Calculated properties

rhombohedral Cu₃Rh₄O₈ (R3̄m) was studied in r²SCAN, where its volume per atom equals 12.5 Å3/atom.
Within r2SCAN+D4, rhombohedral La₃SbO₃F₃ (R3̄m) is found to have a volume per atom of 17.9 Å3/atom.
Experimentally, SbTeI (C2/m) has a volume of 34.63 Å³/atom (diffraction). Within r²SCAN, SbTeI (C2/m) is found to have a volume per atom of 37.8 Å3/atom.
Within r²SCAN, Fe2Co4BeB2 (I4/mcm) is found to have a volume per atom of 9.1 Å3/atom.
Within r²SCAN, orthorhombic RbAg₂BS₃ (Pmmn) is found to have a volume per atom of 23.1 Å3/atom.
monoclinic Sr₂CaN₆ (C2/m) was studied in GGA-PBE, where its volume per atom equals 14.6 Å3/atom.
Measurements on KAsO2 (Pbcm) find a volume of 18.03 Å³/atom (diffraction). Within r2SCAN+rVV10, orthorhombic KAsO₂ (Pbcm) is found to have a volume per atom of 17.3 Å3/atom.
orthorhombic NaLaTc₂O₆ (Pmn2₁) was studied in r²SCAN, where its volume per atom equals 11.9 Å3/atom.
Within r²SCAN, Li2Nb2CN2 (P63mc) is found to have a volume per atom of 9.8 Å3/atom.
orthorhombic NaH₂F₃ (Cmcm) was studied in GGA-PBE, where its volume per atom equals 12.2 Å3/atom.
Within r²SCAN, tetragonal BaLuRu₄Ge₄ (P4/mmm) is found to have a volume per atom of 19.3 Å3/atom.
tetragonal YbBrF (P4/nmm) was studied in r²SCAN, where its volume per atom equals 20.5 Å3/atom.
monoclinic SmI₂Br (C2/m) was studied in r2SCAN+rVV10, where its volume per atom equals 42.6 Å3/atom.
Within r²SCAN, tetragonal ThZrC₂ (I4₁/amd) (no spin) is found to have a volume per atom of 16.1 Å3/atom.
Within r²SCAN, orthorhombic Sr₂ZnSi₃ (Fmmm) is found to have a volume per atom of 23.1 Å3/atom.
Experiment gives NiF2 (P42/mnm) a volume of 11.11 Å³/atom (diffraction). Within r2SCAN+U+rVV10, trigonal NiF₂ (P3̄m1) is found to have a volume per atom of 11.4 Å3/atom.